Computed values

We ran GGA-PBEsol on CrB-type BaPb (Cmcm) and found that its compression modulus is 28 GPa.

We ran GGA-PBEsol on AlB₂N₂P (P3m1) (+1.5% biaxial (0001) strain at constant perpendicular cell length) and found that its E(ε) − E(0) is 6.068 meV per atom and its average in-plane stress (σxx + σyy)/2 (tensile > 0) is 6.625 GPa.

We ran GGA-PBEsol on NbAlC (P4/nmm) (remark: without LO-TO splitting) and found that its highest optical phonon frequency at Γ is 606 cm⁻¹.

We ran GGA-PBEsol on hcp Zn (at p = 12 GPa) and found that its lattice parameter a is 2.526 Å, its lattice parameter c is 4.653 Å, its density is 8.447 g/cm3, its average nearest-neighbor distance is 2.526 Å, its minimum first-shell coordination distance d_min of Zn is 2.526 Å and its d_max from Zn to its first coordination shell is 2.746 Å. In the lab, Zn (P63/mmc) at ambient pressure shows a = 2.665, c = 4.947 Å (293 K) and a density of 7.144 g/cm³ (polycrystal, 296 K, pure, soft, cast).

We ran GGA-PBEsol on LaIn₃ (Pm3̄m) (+1.5% [110] uniaxial strain) and found that its calculated electronic band gap is 0.00 eV. As measured, unstrained LaIn3 (Pm-3m) has a band gap of 0 eV (a metal, no gap).

We ran GGA-PBEsol on Al (I4₁/amd) and found that its lowest ω_opt(Γ) (< 0 if imaginary) is 27.32 cm⁻¹.

When rock-salt NaBr (Fm-3m) (at 6 GPa) is calculated with PBE+D4, the harmonic mean of the directional hole effective masses is 0.830 m0.

We ran GGA-PBEsol on Li₂O (Fm3̄m) (at p = 10 GPa) and found that its Hill-averaged shear modulus GH is 87.86 GPa, its Hill-averaged Young's modulus is 212.5 GPa, its elastic stiffness c11 is 257.8 GPa, its elastic stiffness c12 is 53.90 GPa and its elastic stiffness c44 is 79.56 GPa. When Li2O (Fm-3m) at ambient pressure is measured, the Young's modulus is 140 GPa (ceramic), the C11 is 202 GPa (300 K, inelastic neutron scattering), the C12 is 21.5 GPa (300 K, inelastic neutron scattering) and the C44 is 59 GPa (300 K, inelastic neutron scattering).